Simulation summary

crystal  symmetry  case  functional  remark  result  lab value
ilmenite-type LiNbO3  -  (10-10) in-plane biaxial strain of +2.4%, no out-of-plane cell relaxation  GGA-PBEsol  -  energy relative to the unstrained cell 6.194 meV/atom; mean in-plane stress, positive in tension 4.058 GPa  -
InGaSb2  P3m1  -  LDA  -  formation energy -0.10 eV/atom  -
Ta2O5  #59  (100) in-plane biaxial strain of -2.25%, no out-of-plane cell relaxation  GGA-PBE  -  hole mass (harmonic mean over directions) 2.071 m_e; energy relative to the unstrained cell 23.95 meV/atom; mean in-plane stress, positive in tension -12.75 GPa  -
chalcopyrite-type NaPN2  -  biaxially strained by -1.6% in the (001) plane  PBE0@PBE  -  computed smallest direct gap 7.027 eV  -
In3NSb2  #156  -  GGA-PBE  -  density of states within about 0.2 eV of the Fermi level 0.237 states/eV per atom  -
TiSiO4  #216  -  PBEsol+U  -  volume 20.6 Å³/atom  -
rock-salt CaS  #225  biaxially strained by +2.4% in the (111) plane  GW (G0W0 from PBE)  -  computed band gap 4.12 eV  unstrained CaS (NaCl type, Fm-3m): band gap 4.43 eV (single crystal, 2 K, indirect, X conduction band to Gamma valence band)
BaSrHf2O6  Fm-3m  -  GGA-PBE  without LO-TO splitting  highest zone-center phonon 816 cm-1  -
Ga2TeSe  -  2D sheet, ε_biax = +1% in plane  GGA-PBE  doubtful  electron affinity 4.48 eV  -
BaSrTi2O6  #99  +2.4% strain applied along the [100] axis  PBE0  -  computed band gap 3.98 eV  BaSrTi2O6 (alloy, Pm-3m): band gap 3.46 eV (film, optical absorption edge)
La2CoTiO6  Fm-3m  -  GGA-PBEsol  -  lattice constant a 7.689 Å; density 7.021 g/cm³; mean distance to the nearest neighbour 2.081 Å  -
double perovskite Ba2MgWO6  -  -  PET-MAD-S 1.6 (machine-learned potential)  -  volume 13.3 Å³/atom  volume 13.35 Å³/atom (diffraction)